Crystal & Symmetry & experimental value & Functional & Result \\
\hline
Tl2MnI4 & Cmmm & - & r²SCAN+U & mass per unit volume 5.00 g/cc; E_hull (compound itself excluded from the hull) 39 meV atom⁻¹ \\
monoclinic KLiSi₂O₅ & P2₁ & - & HSE & computed energy gap 6.46 eV \\
CdP2 & Pna21 & volume 23.07 Å³/atom (diffraction) & GGA-PBE & cell volume per atom 23.9 Å3/atom \\
orthorhombic ReCoOs & Ama2 & - & r²SCAN & cell volume per atom 13.1 Å3/atom \\
orthorhombic LiSrP & Pnma & - & LAK & magnetic moment per atom 0.00 μ_B/atom \\
LaHgTl & P63mc & - & GGA-PBE & cell volume per atom 29.1 Å3/atom \\
rhombohedral Zr₆N₇ & R3 & - & r²SCAN & magnetic moment per atom 0.00 μ_B/atom \\
cubic CrF₃ (chromium trifluoride) & I4₁32 & CrF3 (R-3c): cohesive energy 4.35 eV per atom (heats of formation); CrF3 (rhombohedral, R-3c): density 3.8 g/cm³ & r²SCAN+rVV10 & mass per unit volume 2.53 g/cc; E_hull (compound itself excluded from the hull) 134 meV atom⁻¹; cohesive energy per atom 4.60 eV atom⁻¹ \\